DFT results

When FeSc2CaO6 (R-3) is calculated with LAK (remark: doubtful: it includes the strain energy of another functional's geometry), the E_f is -2.90 eV/atom.
When Al5Ni4Ru (P4/mmm) (+0.75% strain applied along the [001] axis) is calculated with LDA, the near-Fermi-level density of states (DOS, window half-width ≈ 0.2 eV) is 0.442 states/eV per atom.
When Li2CdSiTe4 (I-42m) (-0.75% uniaxial strain along [001]) is calculated with TM, the computed E_g^dir is 1.515 eV.
We ran PBEsol on UGd6O12 (R-3) (remark: doubtful) and found that its hole eff. mass (directional harmonic avg.) is 2.179 m₀.
When rock-salt ScP (Fm-3m) is calculated with SOGGA, the E_f is -1.52 eV/atom. When ScP (Fm-3m) is measured, the formation enthalpy is -343 kJ/mol, or -1.78 eV/atom (298 K, Knudsen effusion at 1767-2209 K).
When VNbHf2N4 (P-1) (P-1 ordered phase, 60% dissimilar pairs) is calculated with r2SCAN, the calculated density is 10.62 g cm⁻³, the mean nearest-neighbour distance is 2.124 Å, the length of lattice vector a is 5.376 Å, the b-axis lattice constant is 6.232 Å and the lattice parameter c is 6.338 Å.
When Hf5Au (C2/m) is calculated with SG4, the near-Fermi-level density of states (DOS, window half-width ≈ 0.2 eV) is 1.208 states/eV per atom.
We ran LDA on C14H12Br4 (P-1) and found that its CBM effective mass is 1.17 m₀.